First-principles data

SiGe7 in R3 was studied in MACE-MPA-0 (machine-learned potential), where its average volume per atom equals 21.2 Å3/atom.
Within GGA-PBEsol, a (110) slab of InSb (11.5 Å film) is found to have an average nearest-neighbour interatomic distance of 2.813 Å, a z_max − z_min of the slab's atomic positions of 9.774 Å and a closest atom–atom distance of 2.794 Å.
α-NiS in P63/mmc, no. 194 was studied in DFT-LDA, where its average volume per atom equals 12.5 Å3/atom. Experiment gives NiS (P63/mmc) a volume of 13.60 Å³/atom (diffraction).
A neutral missing silicon atom (site 7 of 9) in triclinic Si9Ge3N16 in P1, no. 1 (28-atom cell) was studied in GGA-PBEsol (remark: doubtful: the moment doesn't fit the electron count, so bands are partly filled on this k-mesh), where its calculated largest Eg near the Fermi energy equals 2.993 eV and its calculated electronic gap between occupied and empty levels equals 0.000 eV.
BiSbSeTe2 in Cm was studied in GGA-PBEsol, where its closest atom–atom distance equals 2.747 Å.
Within SevenNet-l3i5 (machine-learned potential), carbon substituting for nitrogen (next to 3 In and 3 Sc) in rhombohedral Sc3InN4 in R-3m, no. 166 (1 in 16) is found to have a substitution energy E_sub of 2.41 eV.
A (110) slab of monoclinic Ti5Te2Se2 in C2/m, no. 12 (13.4 Å film) was studied in GGA-PBEsol, where its WF equals 3.59 eV.
Within GGA-PBE, a neutral missing oxygen atom (next to 1 Ga and 3 In) in trigonal ScInGa2O6 in P-3m1, no. 164 (30-atom cell) is found to have a calculated largest Eg near the Fermi energy of 1.172 eV and a calculated electronic gap between occupied and empty levels of 1.172 eV.
ZnCdV2O7 in C2 was studied in GGA-PBEsol (remark: doubtful: the cell and its end members may not have kept one structure), where its ΔE_mix vs. C2/m Cd2V2O7 and C2/m Zn2V2O7 equals 7.514 meV per atom.
A sheet of BiSbTe3 in R3m (2 layers) was studied in PBE+D3(BJ) (remark: doubtful), where its electron affinity χ equals 4.40 eV.
A neutral missing bromine atom (site 2 of 3) in trigonal MgGe2Br6 in P-3m1, no. 164 (36-atom cell) was studied in rVV10 (remark: doubtful: the moment doesn't fit the electron count, so bands are partly filled on this k-mesh), where its total spin moment ms of the cell equals 0.778 Bohr magnetons and its maximum local spin moment equals 0.119 Bohr magnetons.
The (110) surface of half-Heusler ScAuSn in F-43m (6.8 Å film) was studied in GGA-PBEsol, where its average nearest-neighbour interatomic distance equals 2.757 Å, its z_max − z_min of the slab's atomic positions equals 5.013 Å and its closest atom–atom distance equals 2.688 Å.